Calculated properties

According to HSE06 hybrid DFT, murdochite-type Mg$_{6}$MnO$_{8}$ (-1% uniaxial strain along [001]) has a largest spin moment on one atom of 2.975 μB.

According to revM06, C$_{2}$N$_{2}$NiSSe [Cm] (spins parallel) has a largest spin moment on one atom of 1.620 μB.

According to DFT-LDA, CoMnVS4 [Cm] (spins up-up-down) has a largest spin moment on one atom of 0.000 μB.

At the r²SCANh level, AsO$_{4}$Sm [I4$_{1}$/a] shows a largest spin moment on one atom of 4.927 μB.

According to HSE06 hybrid DFT, Ag$_{3}$Mn$_{3}$Te$_{8}$V [R$\bar{3}$m] has a largest spin moment on one atom of 4.158 μB.

At the HSE06 hybrid DFT level, a sheet of NpSO5 shows a largest spin moment on one atom of 0.786 μB.

At the HSE06 hybrid DFT level, MnS$_{6}$Y$_{2}$Zr [R3] (spins parallel) shows a largest spin moment on one atom of 4.445 μB.

At the LDA (VWN) level, ClHoS [Pmmn] shows a largest spin moment on one atom of 3.753 μB.

According to DFT (PBE), AlFe$_{4}$Mo$_{10}$ [Amm2] has a largest spin moment on one atom of 1.570 μB.

According to DFT (PBEsol), BeMnS$_{4}$Zn$_{2}$ [I$\bar{4}$2m] (on the lattice of MgBeZn2S4) has a largest spin moment on one atom of 4.097 μB and a median energy of the optical transitions of 5.981 eV.

According to HLE17, Br$_{6}$CdCrK [P312] (+1% biaxial strain in the (0001) plane, other dimensions held) has a largest spin moment on one atom of 3.365 μB.

According to HSE06 hybrid DFT, Co$_{2}$O$_{4}$PdSi [Fmm2] has a largest spin moment on one atom of 2.641 μB.

According to r2SCAN meta-GGA, LaMnGe [Pmmn] (spins up-down-up-down) has a largest spin moment on one atom of 3.840 μB. In experiments on LaMnGe (P4/nmm), the ordered moment is 2.41 μB (for Mn, 280 K, neutron powder diffraction).

According to r2SCAN meta-GGA, Cl$_{3}$CsV [P6$_{3}$/mmc] (remark: doubtful: the run may have ended in a false, metastable or unconverged electronic or spin state) has a largest spin moment on one atom of 2.003 μB. When it is measured, the ordered moment is 1.97 μB (for V, neutron diffraction).

At the DFT (PBEsol) level, FeZn$_{3}$Zr$_{2}$ [P6$_{3}$/mmc] (remark: doubtful) shows a largest spin moment on one atom of 1.545 μB.

According to HSE06+D3, C$_{14}$H$_{8}$Fe$_{2}$N$_{6}$O$_{4}$S$_{4}$ [P$\bar{1}$] (at 8 GPa) has a largest spin moment on one atom of 3.189 μB.

At the r²SCAN+rVV10 level, HfMnO$_{4}$ [P2$_{1}$/c] shows a largest spin moment on one atom of 2.795 μB.

According to r2SCAN meta-GGA, CaCs$_{2}$Mn$_{2}$Te$_{4}$ [C2/m] has a largest spin moment on one atom of 4.311 μB.

At the r2SCAN meta-GGA level, Bi$_{2}$FeO$_{6}$Ti [R$\bar{3}$] (-1.5% biaxial strain in the (0001) plane) shows a largest spin moment on one atom of 3.648 μB, an energy relative to the unstrained cell of 5.934 meV/atom and a mean in-plane stress, positive in tension of -4.832 GPa.

According to WC, Rb4MoS4 [P-43m] (strained +1.2% in shear between [110] and [001]) has a largest spin moment on one atom of 1.417 μB.

At the DFT (PBEsol) level, Sc3FeO6 [Cmc21] (spins alternating (001) planes) shows a largest spin moment on one atom of 3.728 μB and an energy relative to the ferromagnetic start of -28.90 meV per Fe atom.

According to r²SCAN+rVV10, Cl$_{2}$CuH$_{4}$O$_{2}$ [Pmna] (at 2.5 GPa) has a largest spin moment on one atom of 0.662 μB.

According to HSE06 hybrid DFT, DyO$_{2}$Rb [R$\bar{3}$m] has a largest spin moment on one atom of 4.878 μB.

At the r2SCAN meta-GGA level, F$_{9}$Fe$_{2}$MnRb$_{3}$ [P4/mmm] shows a largest spin moment on one atom of 4.630 μB.

At the DFT (PBEsol) level, PdF2-type F$_{2}$Ni [Pa$\bar{3}$] (spins up-up-down-down) shows a largest spin moment on one atom of 1.611 μB and an energy relative to the parallel start of -47.36 meV per Ni atom. Experimentally, F2Ni (tetragonal, P42/mnm) has an ordered moment of 2 μB (for Ni, 23 K).

At the HSE06 hybrid DFT level, Ag2CuF4 [Cmce] (+1% biaxial strain in the (001) plane) shows a largest spin moment on one atom of 0.768 μB.

At the DFT (PBEsol) level, Ca3NiMnO6 [R-3c] (-1.2% biaxial strain in the (11-20) plane) (remark: not the ground state) shows a largest spin moment on one atom of 2.559 μB, a median energy of the optical transitions of 5.729 eV, an energy relative to the unstrained cell of 3.070 meV/atom and a mean in-plane stress, positive in tension of -3.455 GPa. In experiments on unstrained Ca3NiMnO6 (R-3c), the ordered moment is 2.2 μB (for Mn, neutron powder diffraction).

At the HSE06 hybrid DFT level, AsCdGdO [P4/nmm] (-1.6% biaxial strain in the (001) plane) shows a largest spin moment on one atom of 6.850 μB.

According to MS2, O$_{4}$TiV [Pmc2$_{1}$] (+1.5% biaxial strain in the (001) plane) has a largest spin moment on one atom of 1.044 μB.

According to r2SCAN meta-GGA, Bi$_{2}$FeO$_{6}$Pb [R3] (R3 order with 100% unlike pairs) has a largest spin moment on one atom of 3.942 μB.

At the r2SCAN meta-GGA level, Sr2CoB2O6 [C2/m] (-1.5% biaxial strain in the (001) plane) shows a largest spin moment on one atom of 2.698 μB.

At the PBEsol+U level, wolframite-type MoNiO$_{4}$ (+1.6% uniaxial strain along [010], other dimensions held) shows a largest spin moment on one atom of 1.734 μB. In experiments on unstrained MoNiO4 (C2/m), the ordered moment is 1.45 μB (for Ni, 1.5 K, neutron powder diffraction).